1. ScZnCrO4 [Imma, no. 74], Zn_Cr⁰ center, 28-atom cell: HSE06 (remark: doubtful) calculated widest DOS gap near the Fermi level EF 1.357 eV
2. kyanite (Al2SiO5): B1WC calculated widest DOS gap near the Fermi level EF 7.379 eV, calculated energy gap between occupied and unoccupied states 7.379 eV; vs experimental value: band gap 9.4 eV (kyanite, 300 K, normal-incidence specular reflectance)
3. wurtz-stannite Cu2HgSiSe4, Te_Hg center, 1 in 4: HSE12 calculated widest DOS gap near the Fermi level EF 0.773 eV, calculated energy gap between occupied and unoccupied states 0.773 eV, M_tot per cell 2 Bohr magnetons, largest single-site spin moment (m_max) 0.601 Bohr magnetons
4. SnPtS3Se [Cm, no. 8]: DD-RSH-CAM calculated widest DOS gap near the Fermi level EF 1.363 eV, calculated energy gap between occupied and unoccupied states 1.363 eV
5. KCdCO3F [P-6c2, no. 188], Cl_O center, 1 in 18: HSE06 calculated widest DOS gap near the Fermi level EF 4.189 eV, calculated energy gap between occupied and unoccupied states 0.000 eV; vs experimental value: undoped KCdCO3F (P-6m2): optical gap 5.11 eV (powder, diffuse reflectance)
6. TiSi2C3 [P3m1], neutral H interstitial, 54-atom cell: LDA calculated widest DOS gap near the Fermi level EF 1.171 eV, calculated energy gap between occupied and unoccupied states 0.000 eV
7. CuZnF5 [C2/c, no. 15], V_Zn⁰ center, 28-atom cell: r2SCAN (remark: not the ground state) calculated widest DOS gap near the Fermi level EF 0.212 eV, calculated energy gap between occupied and unoccupied states 0.000 eV
8. SiO2 [Ibam], Ir substituting for Si (site 1 of 2), 8.33% Ir: HSE06 calculated widest DOS gap near the Fermi level EF 2.514 eV, calculated energy gap between occupied and unoccupied states 2.514 eV, M_tot per cell 1 Bohr magnetons, largest single-site spin moment (m_max) 0.479 Bohr magnetons; vs experimental value: undoped SiO2 (quartz, P3121): band gap 9.0 eV (approximate)
9. CaMg2Al2N4 [Cm, no. 8]: HSE06 calculated widest DOS gap near the Fermi level EF 3.406 eV, calculated energy gap between occupied and unoccupied states 3.406 eV
10. InGa5Al2N8 [Cm], O substituting for N (site 1 of 8), 1 in 16: HSE06 calculated widest DOS gap near the Fermi level EF 2.146 eV, calculated energy gap between occupied and unoccupied states 0.000 eV
11. beta-platinic oxide [Pnnm, no. 58], V_O⁰ center, 24-atom cell: GW (G0W0@r2SCAN) calculated widest DOS gap near the Fermi level EF 0.803 eV, calculated energy gap between occupied and unoccupied states 0.803 eV; vs experimental value: PtO2 (P-3m1): band gap 1.8 eV (nanostructure, quoted from Jin et al.)
12. K3HWOS4 [Pmn21, no. 31], P_S center (site 2 of 3), 1 in 16: AM05 (remark: doubtful) calculated widest DOS gap near the Fermi level EF 1.082 eV
13. SrAuO2 [C2/m], S substituting for O (4-fold site), 1 in 12: r2SCAN+D3(BJ)-ATM calculated widest DOS gap near the Fermi level EF 1.661 eV, calculated energy gap between occupied and unoccupied states 1.661 eV
14. MgTa2O6 [P42/mnm], Sb substituting for Mg, 1 in 4: r2SCAN calculated widest DOS gap near the Fermi level EF 1.638 eV, calculated energy gap between occupied and unoccupied states 0.000 eV; vs experimental value: MgTa2O6 (P42/mnm): optical gap 4.28 eV (at an unstated temperature, from the absorption edge in transmission, on a single crystal)
15. CuC2N3 [Cmcm], Sn substituting for Cu, 1 in 6: rVV10 (remark: doubtful) calculated widest DOS gap near the Fermi level EF 0.831 eV
16. titanium(IV) oxide-II, Ir_Ti center, 1 in 8: r2SCAN calculated widest DOS gap near the Fermi level EF 0.977 eV, calculated energy gap between occupied and unoccupied states 0.271 eV; vs experimental value: TiO2 (Pbcn): optical gap 3.18 eV (nanostructure, roughly, taken as an indirect gap, at an unstated temperature, by EELS and diffuse reflectance, on a nanocrystalline powder)
17. Li6UO6 [R-3m], F substituting for O, 1 in 24: r2SCAN calculated widest DOS gap near the Fermi level EF 1.999 eV, calculated energy gap between occupied and unoccupied states 0.225 eV
18. Zr2Pt2GaBi [I-42d]: RS-DDH calculated widest DOS gap near the Fermi level EF 1.135 eV, calculated energy gap between occupied and unoccupied states 1.135 eV
19. SiSSe [Cmmm, no. 65], In_Si center, 1 in 8: HSE06+D3(BJ) calculated widest DOS gap near the Fermi level EF 2.182 eV, calculated energy gap between occupied and unoccupied states 0.000 eV
20. Mg3Zn4S7 [Cm], neutral Mg vacancy (site 1 of 3), 42-atom cell: r2SCAN calculated widest DOS gap near the Fermi level EF 2.925 eV, calculated energy gap between occupied and unoccupied states 0.000 eV
21. In4NP3 [Pmm2, no. 25], P_In⁰ center (next to 1 N), 32-atom cell: CAM-B3LYP calculated widest DOS gap near the Fermi level EF 2.512 eV, calculated energy gap between occupied and unoccupied states 2.512 eV
22. Cu2CdSnS2Se2 [C2, no. 5]: PBE0+SOC (remark: doubtful) calculated widest DOS gap near the Fermi level EF 1.611 eV
23. Sr2InSbO6 [P21/c], Cl substituting for O (site 3 of 3), 1 in 24: HSE06 calculated widest DOS gap near the Fermi level EF 2.919 eV, calculated energy gap between occupied and unoccupied states 0.000 eV; vs experimental value: Sr2InSbO6 (P21/c): optical gap 4.0 eV (roughly, leaving aside a weak absorption at lower energies, at room temperature, by diffuse reflectance, on a powder)
24. ordered In0.25Al0.75As0.25Sb0.75 [P1, no. 1], P_As center, 1 in 4: revTPSS calculated widest DOS gap near the Fermi level EF 0.513 eV, calculated energy gap between occupied and unoccupied states 0.513 eV
25. ordered Mg1.5Zn0.5SnO4 [Imm2, no. 44], Zn_Sn⁰ center, 28-atom cell: CAM-B3LYP calculated widest DOS gap near the Fermi level EF 2.302 eV, calculated energy gap between occupied and unoccupied states 0.000 eV, M_tot per cell 2 Bohr magnetons, largest single-site spin moment (m_max) 0.297 Bohr magnetons
26. Ga23GeSe12S12 [P31m, no. 157]: TPSSh (remark: doubtful) calculated widest DOS gap near the Fermi level EF 0.613 eV
27. H8CdC4N6S4 [P-1, no. 2]: HSE06+D3(BJ) calculated widest DOS gap near the Fermi level EF 4.652 eV, calculated energy gap between occupied and unoccupied states 4.652 eV
28. Ba2SeH2 [P-3m1, no. 164], V_H⁰ center, 30-atom cell: r2SCANh calculated widest DOS gap near the Fermi level EF 2.206 eV, calculated energy gap between occupied and unoccupied states 0.565 eV, M_tot per cell 1 Bohr magnetons, largest single-site spin moment (m_max) 0.026 Bohr magnetons
29. WReS4, sheet: r2SCAN calculated widest DOS gap near the Fermi level EF 0.648 eV, calculated energy gap between occupied and unoccupied states 0.180 eV
30. BeZnSe2 [Cm, no. 8], Cu_i⁰ center, 32-atom cell: HSE06 calculated widest DOS gap near the Fermi level EF 2.329 eV, calculated energy gap between occupied and unoccupied states 0.279 eV, M_tot per cell 1 Bohr magnetons, largest single-site spin moment (m_max) 0.137 Bohr magnetons
31. NaCaLuH6 [P-6, no. 174]: r2SCAN+D3(BJ) calculated widest DOS gap near the Fermi level EF 3.603 eV, calculated energy gap between occupied and unoccupied states 3.603 eV
32. beta-CuCNS [P63mc, no. 186], Rh_Cu center, 12.5% Rh: LDA (remark: doubtful: a missing or small moment may come from starting with too little spin, or none) calculated widest DOS gap near the Fermi level EF 1.463 eV, calculated energy gap between occupied and unoccupied states 0.000 eV; vs experimental value: undoped CuCNS (P63mc): band gap 3.6 eV